At the CHGNet 0.3.0 (machine-learned potential) level, LaMnO3 (Pm-3m) (at 12 GPa) shows an average volume per atom of 11.6 Å³/atom. In the lab, LaMnO3 (Pnma) at ambient pressure shows a volume of 12.24 Å³/atom (298 K, diffraction).

At the SevenNet-l3i5 (machine-learned potential) level, FeMnB8 (P2/m, No. 10) shows an E_form of -0.26 eV atom⁻¹.

At the PBE level, Fe2Co3Ni3 (Pmmm, No. 47) shows a net magnetization of 1.49 μ_B/atom.

At the SevenNet-0 (machine-learned potential) level, ordered W0.5Mo0.5N (P3m1, No. 156) ((0001) in-plane biaxial strain of -1%) shows an average volume per atom of 10.2 Å³/atom.

According to EAM (force field), CoAl (P-3m1) has an average volume per atom of 13.7 Å³/atom.

At the PBEsol level, In2VCS (P-6m2, No. 187) shows an average volume per atom of 18.6 Å³/atom.

At the MACE-MPA-0+D3(BJ) (machine-learned potential) level, SnSi4C5 (P3m1) (+1% biaxial strain in the (11-20) plane) shows a strain energy Es of 3.138 meV atom⁻¹ and a ⟨σ∥⟩ (tension positive) of 4.355 GPa.

At the PBE level, Mg4MnO5 (R-3m, No. 166) (ε_[0001] = +1.6%, uniaxial) shows a lattice constant a of 3.026 angstrom, a c of 37.91 angstrom, a volumetric mass density of 3.848 g/cm^3, a mean nearest-neighbour distance of 2.145 angstrom, a shortest Mg nearest-neighbour distance of 2.127 angstrom and a distance from magnesium to the furthest atom in its first coordination sphere of 2.144 angstrom.

According to PBE, Fe2Ni (Fd-3m) has a volumetric mass density of 8.054 g/cm^3, a lattice constant a of 6.550 angstrom and a smallest separation between any nickel atom and another atom of 2.716 angstrom.

According to PBEsol, natroxalate (NaCO2) (ε_[010] = +1%, uniaxial) has a strain energy Es of 0.240 meV atom⁻¹ and a stress along the uniaxial loading direction (positive for tension) of 0.769 GPa.

At the PBEsol level, Zr2VRu3Si3 (Amm2) (+4.5% uniaxial strain along [001]) shows an average volume per atom of 15.0 Å³/atom.

According to PBEsol, Ga3P2As (P3m1) (+3% shear strain between [11-20] and [0001]) has a harmonic mean of the directional hole effective masses of 0.171 m₀, a strain energy Es of 2.583 meV atom⁻¹ and a shearing stress of 1.322 GPa.

According to PET-OMat-S (machine-learned potential), AuCuIn4 (I422, No. 97) (remark: without LO-TO splitting) has a highest phonon wavenumber at q = 0 (without LO–TO splitting) of 155 cm-1.

According to PBEsol, TiSnS4 (I-4) (+3% uniaxial strain along [001]) has an average volume per atom of 25.0 Å³/atom.

At the PBEsol level, GaAl6N7 (R3m) (+0.5% biaxial strain in the (0001) plane) shows a harmonic mean of the directional hole effective masses of 0.730 m₀, a strain energy Es of 0.748 meV atom⁻¹ and a ⟨σ∥⟩ (tension positive) of 2.385 GPa.

According to MACE-MPA-0 (machine-learned potential), rock-salt PbTe (Fm-3m) (-1.2% uniaxial strain along [001]) has a strain energy Es of 1.468 meV atom⁻¹ and a stress along the uniaxial loading direction (positive for tension) of -1.129 GPa.